First-principles data

According to DFT-PBEsol, TlRbO2 (R-3m) (remark: doubtful) has a hole conductivity effective mass (directional harmonic mean) of 1.220 m0.
At the DFT-r2SCAN level, Zr2HfS6 (P-31m) shows a calculated min. direct gap of 1.858 eV.
At the PBEsol+SOC level, CdCs3H5 (I4/mcm) shows a calculated min. direct gap of 2.504 eV.
According to PET-OMat-S (machine-learned potential), BiCuSr (P-6m2) (remark: without LO-TO splitting) has a highest optical phonon frequency at Γ of 156 cm⁻¹.
At the DFT-HSE06 level, AlIn2BAs4 (Amm2) (4 GPa) shows a calculated min. direct gap of 0.329 eV.
At the optB88-vdW level, In3PAsSb (C2221) shows a mean atomic volume of 31 Å³ per atom.
At the DFT-HSE06 level, ScSeO (Cmce) (remark: doubtful) shows a calculated bandgap of 0.4 eV.
According to DFT-PBEsol, La2B3C (Imm2) has a N(E) within ~0.2 eV of EF of 0.378 states/eV per atom.
At the DFT-r2SCAN level, PtNi2Ge4 (R-3m) shows a N(E) within ~0.2 eV of EF of 0.319 states/eV per atom.
At the r2SCAN+D3(BJ) level, W4S3Se5 (P3m1) shows a mean atomic volume of 20 Å³ per atom.
At the DFT-PBEsol level, InSc2YN4 (Cmmm) (under biaxial strain of +1% in the (001) plane, other dimensions fixed) (remark: without LO-TO splitting) shows a highest optical phonon frequency at Γ of 608 cm⁻¹.
According to DFT-r2SCAN, ScRhZn2 (I4/mmm) has a product of resistivity and electron mean free path in the ab plane of 11.39 10⁻¹⁶ Ω m² and a c-axis resistivity–mean free path product of 18.62 10⁻¹⁶ Ω m².
According to PET-OMat-S (machine-learned potential), Ta3Cu2Al3 (P3m1) has a formation energy per atom of 0.0 eV atom⁻¹.
According to DFT-r2SCAN, Cs2AuCdI (P4/nmm) has a mean atomic volume of 47 Å³ per atom.
According to MACE-MPA-0 (machine-learned potential), Ga2CaSb2O7 (R32) has a mean atomic volume of 17 Å³ per atom.
At the vdW-DF2 level, Zn3MgO4 (P-4m2) (+3% equibiaxial strain in (001)) shows a calculated min. direct gap of 1.095 eV. Experimentally, Mg0.25Zn0.75O (alloy, wurtzite, P63mc) has a band gap of 3.8 eV (film, 300 K, optical absorption).
According to DFT-PBEsol, KZnSO4F (C2/c) has a frequency of the lowest Γ-point optical mode (negative values denote imaginary frequencies) of -47.69 cm⁻¹, a ⟨ε∞⟩ of 2.679 and a n∞ (orientational average) of 1.637.
At the r2SCAN+rVV10 level, Mn2La2O3S2 (I4/mmm) (remark: not the ground state) shows a largest on-site spin moment of 4.190 μB.
At the DFT-PBEsol level, W2InCsO8 (P-3m1) (-3% equibiaxial strain in (10-10)) shows a total energy per atom referenced to zero strain of 5.630 meV/atom and a mean in-plane normal stress in the tension-positive convention of -1.539 GPa.
At the DFT-r2SCAN level, Au2MgSiSSe3 (Cm) shows a frequency of the lowest Γ-point optical mode (negative values denote imaginary frequencies) of -34.86 cm⁻¹.
According to DFT-r2SCAN, Ga2Cu2ZrSc (P-6m2) (cell parameters taken from YZrCu2Ga2) has a phonon-induced electrical resistivity parallel to the basal plane at room temperature of 74.07 μΩ cm, an e-ph resistivity at room temperature (I ∥ c) of 123.2 μΩ cm, a total EPC strength λ of 0.767 and an electronic mean free path at room temperature of 2.629 nm.
According to r2SCAN+D4, HgPSeS2 (C2/m) (remark: doubtful: it includes the strain energy of another functional's geometry) has a formation energy per atom of -0.3 eV atom⁻¹.
At the DFT (LDA) level, TiRhNi2 (I4/mmm) shows a mean atomic volume of 12 Å³ per atom.
According to DFT (LDA), BaLaScHfO6 (R3) (remark: doubtful: it includes the strain energy of another functional's geometry) has a formation energy per atom of -3.7 eV atom⁻¹.